{"compound": "cubic F3MnRb", "system": "-3% biaxial strain in the (001) plane", "method": "PBEsol", "remark": "doubtful", "hole mass (harmonic mean over directions) [m_e]": 2.494, "energy relative to the unstrained cell [meV/atom]": 13.25}
{"compound": "FeCoPd", "space_group": "P3m1", "method": "EAM (force field)", "elastic constant C44 [GPa]": 47.02, "Poisson's ratio (Hill average)": 0.356, "longitudinal speed of sound in a polycrystal [km/s]": 4.943, "transverse speed of sound in a polycrystal [km/s]": 2.339, "elastic Debye temperature [K]": 335.9}
{"compound": "chalcopyrite InLiTe2", "system": "+3% biaxial strain in the (001) plane", "method": "PBE", "lowest optical phonon at the zone centre (negative if imaginary) [cm⁻¹]": 45.37}
{"compound": "hexagonal FeTe", "space_group": "P63/mmc", "system": "-1% uniaxial strain along [0001]", "measured": "unstrained FeTe (P4/nmm): ordered moment 2.3 μB (for Fe, approximate)", "method": "PBE+rVV10L", "density of states within about 0.2 eV of the Fermi level [states/eV per atom]": 0.807, "mean Fermi velocity [10⁵ m/s]": 3.565, "spin polarisation near the Fermi level [%]": -7.87, "largest spin moment on one atom [μB]": 1.553}
{"compound": "orthorhombic AgCuS", "space_group": "No. 63", "system": "-2.4% biaxial strain in the (010) plane", "measured": "AgCuS (Cmcm): a = 4.06, b = 6.66, c = 7.99 Å (diffraction, on the paper's own axes); unstrained AgCuS (stromeyerite, Cmcm): density 6.194 g/cm³ (X-ray density)", "method": "PBE", "lattice constant a [Å]": 3.878, "lattice constant b [Å]": 6.975, "lattice constant c [Å]": 8.265, "density [g/cm³]": 6.045, "mean distance to the nearest neighbour [Å]": 2.331, "shortest distance from Ag to its first shell of neighbours [Å]": 2.441}
{"compound": "monoclinic InN6Sc4Y", "space_group": "No. 6", "method": "HSE06+D3(BJ)-ATM", "computed band gap [eV]": 1.56}
{"compound": "HfNbTi2O8", "space_group": "Cmm2", "method": "MS2", "largest spin moment on one atom [μB]": 0.404}
{"compound": "orthorhombic Hf3O8Zr", "space_group": "No. 65", "system": "at 10 GPa", "method": "r2SCAN", "volume [Å³ per atom]": 10.4}